Computed values

the CdSe3Zn2 (11-20) surface [P3m1] (4.0 Å slab) was studied in DFT-LDA, where its EA equals 3.80 eV.
Within GGA-PBE, the (11-20) surface of AgScS2 [R3m] (5.6 Å film) is found to have an EA of 4.05 eV.
An isolated sheet of ordered In0.5Ga0.5S0.5Se0.5 [R3m] (layer count 1) was studied in HSE03, where its EA equals 4.21 eV.
Within r2SCAN meta-GGA, the ordered Si0.5Ge0.5 (100) surface [Pmma] (H-terminated 9.9 Å slab) is found to have an EA of 3.36 eV.
the Ge3SiSn2 (010) surface [Cm] (H-terminated 4.3 Å slab) was studied in HSE06 hybrid DFT, where its EA equals 2.98 eV.
A sheet of TiSnS4 [C2/m] (3 layers) was studied in r2SCAN+rVV10, where its EA equals 6.49 eV.
the AlGa2P3 (11-20) surface [P3m1] (5.7 Å slab) was studied in HSE06@PBE, where its EA equals 4.88 eV.
The (11-20) surface of Sn2GeSi [P3m1] (8.6 Å film, hydrogen-capped) was studied in GGA-PBE, where its EA equals 3.68 eV.
the cubic gallium antimonide (110) surface (4.4 Å slab) was studied in PW91, where its EA equals 3.72 eV. Measurements on the (110) surface of GaSb (F-43m) find an electron affinity of 4.06 eV (single crystal, (110) face, photoelectric threshold minus gap).
the GeSi4Sn (010) surface [Imm2] (H-terminated 12.0 Å slab) was studied in r2SCAN meta-GGA, where its EA equals 3.56 eV.
Within r2SCAN+rVV10, the rock-salt cesium chloride (110) surface [Fm-3m] (7.3 Å slab) is found to have an EA of 0.96 eV.
the GaNO4 (100) surface [I-4] (6.8 Å slab) was studied in GGA-PBEsol, where its EA equals 4.67 eV.
Within GGA-PBEsol, the AlBi2O6Ti (11-20) surface [R-3] (11.1 Å slab) is found to have an EA of 3.66 eV.
An isolated sheet of α-platinum dioxide [P-3m1] (layer count 1) was studied in r2SCAN+D3(BJ), where its EA equals 5.30 eV.
The (100) surface of LiMnAsO4 [I-4] (5.0 Å film) was studied in GGA-PBE, where its EA equals 4.15 eV.
the alpha-quartz silica (0001) surface (9.1 Å slab) was studied in HSE06@PBE, where its EA equals 4.11 eV. In the lab, SiO2 (amorphous) shows an electron affinity of 0.9 eV (298 K).
Within r2SCAN meta-GGA, the aluminum antimonide (110) surface [F-43m] (10.9 Å slab) is found to have an EA of 4.36 eV. Experimentally, it has an electron affinity of 3.65 eV (single crystal, (110) face, photoelectric threshold minus gap).
Within GGA-PBEsol, the ordered Hg0.5Zn0.5Te (11-20) surface [R3m] (6.7 Å slab) is found to have an EA of 4.00 eV.
Within PBEsol+D3(BJ), the rh-indium oxide (0001) surface (7.3 Å slab) is found to have an EA of 5.15 eV. Experiment gives In2O3 (Ia-3) an electron affinity of 4.3 eV.
the GeSi3Sn2 (100) surface [I-4m2] (H-terminated 4.1 Å slab) was studied in GGA-PBEsol, where its EA equals 3.49 eV.
Within GGA-PBE, the monoclinic AlGaO3 (100) surface [C2/m] (17.3 Å slab) is found to have an EA of 3.30 eV.
A sheet of SiGe5P6 was studied in revTPSS (remark: doubtful: the result may have an error that comes from the set-up or the analysis), where its EA equals 4.03 eV.
An isolated sheet of tungsten disulfide [P6_3/mmc] (3-layer slab) was studied in PBE0@PBE, where its EA equals 3.42 eV. Measurements on WS2 (R3m) find an electron affinity of 3.62 eV (film, 1 layer, inverse photoemission with UPS).
Within HSE06 hybrid DFT, the lanthanum lutetium oxide (11-20) surface [P3m1] (3.8 Å slab) is found to have an EA of 1.37 eV.